First-principles data

zinc-blende cadmium sulfide (F-43m) | PET-OMat-S+D3(BJ) (machine-learned potential) | volume: 25.2 Å³ per atom [measured: volume 24.81 Å³/atom (diffraction)]